Calculated properties

1. MoSe5Te3W3 (Pm, #6): PBE+D3(BJ) cell parameter a 5.808 angstrom, lattice parameter b 3.356 angstrom, lattice parameter c 13.15 angstrom, mass density 9.236 g cm⁻³, ⟨dNN⟩ 2.580 angstrom, β (conventional cell) 90.01 deg
2. EuGe4Ir6 (P-6m2, #187): PBE+U cell parameter a 7.246 angstrom, lattice parameter c 3.941 angstrom
3. TiPtSi (Pnma): GGA-PBE cell parameter a 6.371 angstrom, lattice parameter b 3.816 angstrom, lattice parameter c 7.395 angstrom, mass density 10.01 g cm⁻³, ⟨dNN⟩ 2.484 angstrom; vs expt.: a = 6.336, b = 3.802, c = 7.337 Å (powder XRD, on the paper's own axes)
4. Ge2NiPt (P2_1/m, #11): GGA-PBEsol cell parameter a 5.454 angstrom, lattice parameter b 3.596 angstrom, lattice parameter c 5.994 angstrom, mass density 11.27 g cm⁻³, ⟨dNN⟩ 2.390 angstrom, β (conventional cell) 90.10 deg
5. MoS2, sheet: GGA-PBE cell parameter a 3.179 angstrom, lattice parameter b 5.721 angstrom, ⟨dNN⟩ 2.418 angstrom, thickness excluding van der Waals radii 3.466 angstrom, distance from molybdenum to the closest atom in its first coordination shell 2.389 angstrom, maximum distance from Mo to its first-shell neighbors 2.772 angstrom
6. Mo2S7SeW2 (Cm, #8): PBE+D3(BJ) cell parameter a 25.05 angstrom, lattice parameter b 3.167 angstrom, lattice parameter c 5.482 angstrom, mass density 6.754 g cm⁻³, ⟨dNN⟩ 2.413 angstrom, β (conventional cell) 102.6 deg
7. Pb3In2O5F2 (I4/mmm): GGA-PBEsol cell parameter a 4.160 angstrom, lattice parameter c 21.62 angstrom, mass density 8.603 g cm⁻³, ⟨dNN⟩ 2.265 angstrom
8. ordered In0.75Ga0.25Te (P3m1, #156), +2% biaxial strain in the (0001) plane: PBE+D3(BJ) cell parameter a 4.335 angstrom, lattice parameter c 17.15 angstrom, mass density 5.501 g cm⁻³, ⟨dNN⟩ 2.774 angstrom, distance from gallium to the closest atom in its first coordination shell 2.630 angstrom, maximum distance from Ga to its first-shell neighbors 2.762 angstrom
9. CrN5Nb3Ta (R3m, #160), at 4 GPa: GGA-PBEsol cell parameter a 3.063 angstrom, lattice parameter c 36.74 angstrom, mass density 9.709 g cm⁻³, ⟨dNN⟩ 2.131 angstrom, average distance from the Cr site to its 6 nearest neighbors 2.062 angstrom
10. GeHfO10W2 (Pmm2, #25): GGA-PBEsol cell parameter a 3.734 angstrom, lattice parameter b 7.373 angstrom, lattice parameter c 6.372 angstrom, mass density 7.371 g cm⁻³, ⟨dNN⟩ 1.850 angstrom, distance from germanium to the closest atom in its first coordination shell 1.783 angstrom
11. InO3Sc (R32, #155): GGA-PBEsol cell parameter a 5.394 angstrom, lattice parameter c 14.43 angstrom, mass density 5.693 g cm⁻³, ⟨dNN⟩ 2.090 angstrom, distance from indium to the closest atom in its first coordination shell 2.115 angstrom, maximum distance from In to its first-shell neighbors 2.264 angstrom
12. BaHf2O6Sr (P4/mmm, #123), -1.5% biaxial strain in the (001) plane: GGA-PBEsol cell parameter a 4.059 angstrom, lattice parameter c 8.299 angstrom, mass density 8.233 g cm⁻³, ⟨dNN⟩ 2.206 angstrom, distance from barium to the closest atom in its first coordination shell 2.870 angstrom, maximum distance from Ba to its first-shell neighbors 2.939 angstrom